First-principles data

Zr$_{2}$Si$_{2}$SeS (P4mm, tetragonal) by GGA-PBEsol (remark: doubtful) → elastic tensor component C$_{44}$ 88.14 GPa, VRH Poisson's ratio 0.225, polycrystalline P-wave velocity 6.201 km/s, transverse wave speed c$_{T}$ in a polycrystalline solid 3.694 km/s, Debye characteristic temperature from elastic data 470.4 K
GaAlTeO6 (P-421m), (100) surface, 4.6 Å film by GGA-PBE → ⟨d$_{NN}$⟩ 1.822 angstrom, geometric slab thickness excluding atomic radii 4.409 angstrom, shortest interatomic distance 1.728 angstrom
CdHgSSe (P3m1, trigonal), (11-20)-oriented surface, 6.5 Å thick by GGA-PBE → ⟨d$_{NN}$⟩ 2.539 angstrom, geometric slab thickness excluding atomic radii 4.707 angstrom, shortest interatomic distance 2.474 angstrom
Sn$_{3}$Bi$_{2}$ (P-3m1, trigonal) by PW91 (remark: doubtful) → density of states N(E) averaged over approximately E$_{F}$ ± 0.2 eV 0.446 states/eV per atom
B$_{2}$CSe (R3m, rhombohedral), 2D form, number of layers: 3 by LAK → hole effective mass (harmonic mean over directions) 0.243 m_e
Mg3ZnO4 (Cmmm), Li substituting for Mg (site 1 of 2), 1 in 18 by GGA-PBEsol → lattice parameter a 5.977 angstrom, cell length b 8.396 angstrom, c-axis lattice parameter 2.996 angstrom, avg. dopant–NN distance (6 neighbors) 2.162 angstrom, ΔV/V (per-atom volumes) -0.463 %
scheelite-type SrMoO$_{4}$ (I4$_{1}$/a, tetragonal), neutral vacancy on the Sr sublattice, 24-atom supercell, referenced to the pure elements by PW91 → formation energy E$_{f}$ 11.24 eV
cubic SrF$_{2}$ by GGA-PBEsol → hole effective mass (harmonic mean over directions) 2.114 m_e, maximum phonon frequency at Γ (simulation cell) 350.7 cm^-1
Bi$_{2}$Sb$_{2}$SeTe$_{5}$, neutral Te-on-Sb antisite (next to 6 Te) in a sheet, 20 atoms/cell by HSE (remark: doubtful) → total magnetization of the cell 0.000 μ_B, maximum atom-resolved spin moment 0.000 μ_B
hcp Ir by WC → calculated electronic band gap 0.00 eV; vs expt.: Ir (Fm-3m): band gap 0 eV (a metal, no gap)
zincblende FeN (F-43m, cubic), (110)-oriented surface, 10.5 Å thick by WC → calculated electronic band gap 0.00 eV
rutile WO2 (P42/mnm) by r²SCAN → density of states N(E) averaged over approximately E$_{F}$ ± 0.4 eV 0.305 states/eV per atom, maximum phonon frequency at Γ (simulation cell) 726.7 cm^-1
KLaTi2O6 (Amm2) by GGA-PBEsol → lattice parameter a 7.797 angstrom, cell length b 5.494 angstrom, c-axis lattice parameter 5.496 angstrom
Ti$_{3}$Co$_{3}$Ge$_{2}$Si (P3, trigonal), neutral vacancy on the Ge sublattice (next to 6 Co and 3 Ti), 27-atom supercell, referenced to the pure elements by GGA-PBE (remark: doubtful: it includes the strain energy of another functional's geometry) → formation energy E$_{f}$ 2.16 eV
α-Pt$_{2}$Si, Pt-site Cu, 1/16 substitution by GGA-PBEsol → density of states N(E) averaged over approximately E$_{F}$ ± 0.4 eV 0.277 states/eV per atom
γ-TeO$_{2}$, (001)-oriented surface, 13.2 Å thick by GGA-PBE → surface energy σ 0.44 J/m^2